Simulation summary

monoclinic ordered Ge0.25Si0.75O2 [C2, #5] (-2% biaxial strain in the (100) plane) was studied in rigid-ion Morse (force field), where its volume equals 14 Å³/atom. Within PBEsol, rhombohedral ordered Cd0.4Zn0.6S0.6Te0.4 [R3m, #160] (-0.5% biaxial strain in the (11-20) plane) is found to have a volume of 25 Å³/atom. Within PET-OMat-S (machine-learned potential), monoclinic ordered Hf0.5Zr0.5O2 [Pc, #7] is found to have a volume of 12 Å³/atom. Experimentally, unstrained MnCsI3 (P63/mmc) has a volume of 40.42 Å³/atom (diffraction). Within MACE-MPA-0 (machine-learned potential), hexagonal MnCsI3 [P6_3/mmc, #194] (+3% biaxial strain in the (0001) plane) is found to have a volume of 45 Å³/atom. Within PBE+D3(BJ), trigonal ordered InTe0.25Se0.5S0.25 [P3m1, #156] is found to have a volume of 30 Å³/atom. Within LDA, tetragonal HfCo2Si2 [I4/mmm, #139] is found to have a volume of 13 Å³/atom. Within SevenNet-0 (machine-learned potential), rhombohedral TaAgP2 [R-3m, #166] (at 5 GPa) is found to have a volume of 17 Å³/atom. orthorhombic Zn4CoHo [Pmma, #51] was studied in PBE, where its volume equals 17 Å³/atom. Within PET-MAD-S 1.6 (machine-learned potential), monoclinic Nb3AsP2 [Cm, #8] (Cm order with 42% unlike pairs) is found to have a volume of 17 Å³/atom. monoclinic ZnInSiN3 [Cc, #9] (+2.4% biaxial strain in the (001) plane) was studied in r2SCAN, where its volume equals 12 Å³/atom. monoclinic InGa2As2Sb [Cm, #8] was studied in PBE, where its volume equals 28 Å³/atom. Within PBE+U, Lu4Mn3O12 [I4/mmm] is found to have a volume of 11 Å³/atom. monoclinic Al3Ga2InN6 [Cm, #8] (+0.5% uniaxial strain along [001]) was studied in r2SCAN, where its volume equals 12 Å³/atom. Measurements on BaI2 (Pnma) find a volume of 42.18 Å³/atom (diffraction). trigonal BaI2 [P-3m1, #164] was studied in PET-MAD-S 1.6+D3(BJ) (machine-learned potential), where its volume equals 51 Å³/atom. Within GFN1-xTB (tight binding), monoclinic CSi2 [Cm, #8] is found to have a volume of 14 Å³/atom. FeNiTe2 [P-3m1] (-1.5% biaxial strain in the (10-10) plane) was studied in MACE-MPA-0 (machine-learned potential), where its volume equals 18 Å³/atom.